Simulation summary

orthorhombic Hf$_{2}$GaSi (Amm2) was studied in r2SCAN, where its K$_{0}$ equals 146 GPa.

Within r2SCAN, monoclinic Hf$_{5}$TaC$_{4}$ (C2/m) is found to have a G-modulus of 74 GPa and an elastic modulus (E) of 198 GPa.

Experiment gives MgNb2O6 (Pbcn) a highest zone-centre phonon of 906.8 cm⁻¹ (powder, doped, Raman). Within r2SCAN, columbite MgNb$_{2}$O$_{6}$ (remark: without LO-TO splitting) is found to have an ω$_{max}$(Γ) of 907 cm-1.

orthorhombic GdAsTe (Pnma) was studied in HSE06, where its theoretical minimum direct energy gap equals 0.54 eV.